Q: What does rVV10 give for ZrSn2S2Se4 (C2/m) (at 1 GPa) (remark: without LO-TO splitting)?
A: The highest-frequency Γ mode without LO–TO splitting is 284 cm⁻¹.

Q: What does DFT-PBEsol give for LaCuSe2 (R-3m) (remark: without LO-TO splitting)?
A: The highest-frequency Γ mode without LO–TO splitting is 325 cm⁻¹.

Task: estimate the PET-OMat-S (machine-learned potential) result for AgMnO2 (C2/m) (+2% biaxial strain in the (100) plane, other dimensions held) (remark: not the ground state; without LO-TO splitting).
Answer: highest-frequency Γ mode without LO–TO splitting 556 cm⁻¹

Q: What does DFT-HSE06 give for trigonal C1 Ge3 (P3̄m1, No. 164) (cell parameters taken from Si₃C) (remark: without LO-TO splitting)?
A: The highest-frequency Γ mode without LO–TO splitting is 760 cm⁻¹.

Task: estimate the DFT-HSE06 result for orthorhombic Li2 Zn1 (Cmcm, No. 63) (remark: without LO-TO splitting).
Answer: highest-frequency Γ mode without LO–TO splitting 392 cm⁻¹

Task: estimate the DFT (LDA) result for tetragonal C2 Cs1 Cu1 (P4/mmm, No. 123) (remark: without LO-TO splitting).
Answer: highest-frequency Γ mode without LO–TO splitting 1997 cm⁻¹
Measurements on C2 Cs1 Cu1 (P42/mmc) find a highest zone-centre phonon of 1945 cm⁻¹ (powder, Raman).

Q: What does DFT-PBEsol give for cubic Fe2 Pd1 (Fd3̄m, No. 227) (remark: without LO-TO splitting)?
A: The highest-frequency Γ mode without LO–TO splitting is 334 cm⁻¹.

Q: What does DFT-PBEsol give for orthorhombic Bi1 Ga2 O8 Ta1 (Cmmm, No. 65) (remark: without LO-TO splitting)?
A: The highest-frequency Γ mode without LO–TO splitting is 799 cm⁻¹.

Task: estimate the DFT-HSE06 result for SrLaO4 (Cm) (+0.75% biaxial strain in the (100) plane) (remark: without LO-TO splitting).
Answer: highest-frequency Γ mode without LO–TO splitting 1206 cm⁻¹

Q: What does DFT-HSE06 give for monoclinic Nb7 Ta2 (C2/m, No. 12) (remark: without LO-TO splitting)?
A: The highest-frequency Γ mode without LO–TO splitting is 191 cm⁻¹.

Task: estimate the DFT-PBEsol result for hexagonal Cu2 Hf1 (P6/mmm, No. 191) (remark: without LO-TO splitting).
Answer: highest-frequency Γ mode without LO–TO splitting 245 cm⁻¹

Q: What does DFT-r2SCAN give for orthorhombic Al4 Ge1 Hf1 O10 (Amm2, No. 38) (at 5 GPa) (remark: without LO-TO splitting)?
A: The highest-frequency Γ mode without LO–TO splitting is 922 cm⁻¹.

Task: estimate the DFT-PBEsol result for tetragonal P2 Pb1 Zn1 (I4̄2d, No. 122) (remark: without LO-TO splitting).
Answer: highest-frequency Γ mode without LO–TO splitting 334 cm⁻¹

Q: What does DFT-PBEsol give for tetragonal Mg2 Te5 Zn3 (I4̄m2, No. 119) (uniaxially strained by +1.5% along [110]) (remark: without LO-TO splitting)?
A: The highest-frequency Γ mode without LO–TO splitting is 298 cm⁻¹.

Q: What does DFT-PBEsol give for cubic Fe1 Ga1 Mn1 Pt1 (F4̄3m, No. 216) (cell parameters taken from MnFeNiGa) (remark: without LO-TO splitting)?
A: The highest-frequency Γ mode without LO–TO splitting is 295 cm⁻¹.

Q: What does rVV10 give for tetragonal F4 Ge1 In2 (I4/mmm, No. 139) (remark: without LO-TO splitting)?
A: The highest-frequency Γ mode without LO–TO splitting is 343 cm⁻¹.